Computed values

| Crystal | Space group | Case | measured | Functional | Calculated E_gap [eV] |
|---|---|---|---|---|---|
| TiVN2 | R-3m | -1.2% uniaxial strain along [11-20] | - | MS-PBEl | 0.00 |
| hexagonal Nb2Mn3Rh | P6_3/mmc, #194 | - | - | HSE06 | 0.00 |
| HfZr2Ag | P4/mmm | +2% biaxial strain in the (110) plane | - | HSE12 | 0.00 |
| orthorhombic LaEuAg2Cu2Ge4 | C222, #21 | - | - | HSE06 | 0.00 |
| Hf2Sn3Se10 | P-3m1 | on the lattice of Hf2Sn3S10 | - | MS-B86bl | 0.18 |
| cubic Cs2CrBr6 | Fm-3m, #225 | uniaxially strained by +1% along [110] | - | HSE06 | 0.00 |
| orthorhombic C4H11NO2Te | Pmn2_1, #31 | - | - | HSE06+D3(BJ) | 4.05 |
| orthorhombic Cs3RbOI2 | Immm, #71 | +2% (001) biaxial strain | - | HLE16 | 2.45 |
| cubic Co4CuSe8 | F-43m, #216 | uniaxial [001] strain of +2.4%, laterally clamped | - | r²SCAN | 0.00 |
| hexagonal Y3Rh2ZnIn3 | P-62m, #189 | - | - | v2-sregTM | 0.00 |
| orthorhombic MnFe14Al | Cmmm, #65 | - | - | PBEsol+DMFT | 0.00 |
| monoclinic CuNCO | Cm, #8 | uniaxial [010] strain of +3.6%, laterally clamped | - | HSE06 | 3.96 |
| Ga4S3Se2Te | Cm | - | - | HSE06+D3(BJ) | 0.00 |
| monoclinic ordered Sr0.5Ca0.5S2 | C2/m, #12 | - | - | HSE06 | 1.46 |
| trigonal ZrSiC2 | P3m1, #156 | - | - | HSE06@PBE | 1.05 |
| monoclinic Ba5BiAsO2 | Cm, #8 | at the lattice parameters of Ba5BiSbO2 | - | optB88-vdW | 0.99 |
| vacancy-ordered double perovskite cesium chloroplatinate | - | uniaxially strained by -0.8% along [110] | unstrained Cs2PtCl6 (Fm-3m): optical gap 2.16 eV (powder) | DSH | 5.09 |
| hexagonal Ti4C2TeSe | P-6m2, #187 | - | - | rVV10 | 0.00 |
| hexagonal PtTe | P6_3/mmc, #194 | at the lattice parameters of MgTe | unstrained PtTe (orthorhombic): band gap 0 eV (a metal, no gap) | HSE06 | 0.00 |
| BaSrTl2I6 | R3 | +4.5% uniaxial strain along [0001] | - | HSE06 | 4.13 |
| Y2ZnN | Cmcm | - | - | BEEF-vdW | 0.00 |
| orthorhombic FeRu3Al12 | Amm2, #38 | -0.75% (001) biaxial strain | - | CAM-B3LYP | 2.85 |
| tetragonal Ni9AlSn2 | I4/mmm, #139 | I4/mmm-ordered, unlike-pair fraction 67% | - | r²SCAN | 0.00 |
| RbSeO4 | P-1 | on the lattice of KSeO4 | - | HSE06 | 5.53 |
| Nb3Cr2Mo4 | P-3m1 | on the lattice of Nb3W2Mo4 | - | optB86b-vdW | 0.00 |
| tetragonal LaAu2Hg2 | I4/mmm, #139 | - | - | HSE06 | 0.00 |
| triclinic C14H4Se12 | P-1, #2 | at the lattice parameters of C14H4S12 | - | r2SCAN+rVV10 | 0.57 |
| Sc2CF2 | P-3m1 | - | - | LDA+SOC | 0.87 |
| monoclinic Mn2Hf3Si4 | C2/m, #12 | +0.75% (001) biaxial strain | - | PBEsol | 0.00 |
| hexagonal Cr3AlN2 | P6_3/mmc, #194 | - | - | HSE06 | 0.00 |
| orthorhombic PbCdSe2 | Pmmn, #59 | at the lattice parameters of PbZnSe2 | - | HSE06 | 0.59 |
| cubic TiMnCo4 | F-43m, #216 | +3% (001) biaxial strain | - | AM05 | 0.00 |